Q: What does LDA give for the MgZnO2 (11-20) surface (P3m1, #156) (6.6 Å thin film)?
A: The calculated energy gap is 2.1 eV.
Experiment gives Mg0.5Zn0.5O (alloy) a band gap of 4.5 eV (film).

Task: estimate the GGA-PBEsol result for Hg2TeS (P-4m2, #115).
Answer: calculated energy gap 0.0 eV

Q: What does PBE0@PBE give for a 2D slab of SnSSe (C2/m, #12) (2-layer-thick film)?
A: The calculated energy gap is 2.2 eV.
In experiments on SnSSe (alloy, P-3m1), the band gap is 1.59 eV (nanostructure, diffuse reflectance).

Q: What does PBE+D3(BJ) give for the BeAlB (110) surface (F-43m, #216) (8.7 Å thin film)?
A: The calculated energy gap is 0.0 eV.

Task: estimate the LDA result for the CuPt-ordered Ga2PAs (11-20) surface (3.9 Å thin film).
Answer: calculated energy gap 1.7 eV
Experiment gives bulk Ga2PAs (alloy, F-43m) a band gap of 2.0 eV (300 K).

Q: What does PBE0@PBE give for MgZnSiO4 (Imma, #74)?
A: The calculated energy gap is 5.6 eV.

Task: estimate the GGA-PBEsol result for GeSc2Se2Te2 (Imm2, #44).
Answer: calculated energy gap 0.2 eV

Task: estimate the LDA result for the NaMo3S3 (0001) surface (P63/m, #176) (6.6 Å thin film).
Answer: calculated energy gap 0.0 eV

Q: What does r²SCAN give for the WMoC2 (11-20) surface (P-6m2, #187) (5.8 Å thin film)?
A: The calculated energy gap is 0.0 eV.
Measurements on bulk WMoC2 (hexagonal, P-6m2) find a band gap of 0 eV (a metal, no gap).

Q: What does GLLB-SC give for the Ge-III (001) surface (slab thickness 9.0 Å, H-passivated)?
A: The calculated energy gap is 2.0 eV.

Q: What does HSEsol give for Na6AuAgO4 (Cmmm)?
A: The calculated energy gap is 3.0 eV.

Q: What does HSE06@PBE give for the Cd3SSeTe (100) surface (Imm2, #44) (8.9 Å thin film)?
A: The calculated energy gap is 1.8 eV.

Q: What does GGA-PBEsol give for HfTeHF (Pmmm, #47)?
A: The calculated energy gap is 0.0 eV.

Q: What does GGA-PBEsol give for the CuAl6 (100) surface (C2/m, #12) (11.2 Å thin film)?
A: The calculated energy gap is 0.0 eV.

Q: What does WC give for YAlO3 (R-3)?
A: The calculated energy gap is 4.8 eV.

Q: What does HSE06 give for TiGeO4 (P-421m, #113)?
A: The calculated energy gap is 3.3 eV.

Q: What does GGA-PBE give for the CdHgZnSe3 (11-20) surface (P3m1, #156) (8.6 Å thin film)?
A: The calculated energy gap is 1.1 eV.

Q: What does LAK give for the LuSc2N3 (010) surface (Immm, #71) (6.9 Å thin film)?
A: The calculated energy gap is 0.7 eV.

Task: estimate the GGA-PBEsol result for the SnSi5 (010) surface (Imm2, #44) (slab thickness 17.8 Å, H-passivated).
Answer: calculated energy gap 0.4 eV

Q: What does SCAN give for YPaO4 (I41/amd, #141)?
A: The calculated energy gap is 3.2 eV.

Task: estimate the GGA-PBEsol result for YVO4 (I41/amd, #141).
Answer: calculated energy gap 2.9 eV
In the lab, it shows a band gap of 3.8 eV (zircon, single crystal, optical absorption and reflectance).

Q: What does r²SCAN+rVV10 give for a 2D slab of MoSeTe (P63mc, #186) (2-layer-thick film)?
A: The calculated energy gap is 0.8 eV.

Q: What does GGA-PBEsol give for the LiAg (10-10) surface (R-3m, #166) (5.9 Å thin film)?
A: The calculated energy gap is 0.0 eV.

Q: What does HSE06 give for a 2D slab of MgZnCl4 (P2/m, #10) (2-layer-thick film)?
A: The calculated energy gap is 6.0 eV.

Task: estimate the GGA-PBE result for the InGaP2 (11-20) surface (R-3m, #166) (7.6 Å thin film).
Answer: calculated energy gap 0.0 eV
When bulk InGaP2 (alloy, F-43m) is measured, the band gap is 1.9 eV (295 K).

Task: estimate the GLLB-SC result for the (110) surface of C (Fd-3m) (6.3 Å film, hydrogen-capped).
Answer: calculated energy gap 5.5 eV
When bulk C (diamond, Fd-3m) is measured, the band gap is 5.5 eV (bulk).

Q: What does GGA-PBE give for the Al5InAs6 (010) surface (Cm, #8) (12.2 Å thin film)?
A: The calculated energy gap is 1.0 eV.

Q: What does GGA-PBEsol give for the SrPbTe2 (11-20) surface (R-3m, #166) (9.4 Å thin film)?
A: The calculated energy gap is 1.6 eV.

Q: What does LDA give for a sheet of rhombohedral Sb2Se3 (R-3m) (2 layers)?
A: The calculated energy gap is 0.2 eV.
Experiment gives bulk Sb2Se3 (orthorhombic, Pnma) a band gap of 1.2 eV (0 K, approximate).

Q: What does GGA-PBE give for Al3BN4 (P-43m, #215)?
A: The calculated energy gap is 3.4 eV.

Q: What does GW (G0W0@PBE) give for MgZnGeSiO6 (R3, #146)?
A: The calculated energy gap is 5.5 eV.

Q: What does AM05 give for perovskite BaZrS3 (Pnma, #62)?
A: The calculated energy gap is 0.9 eV.
Experimentally, it has a band gap of 1.88 eV (powder, diffuse reflectance).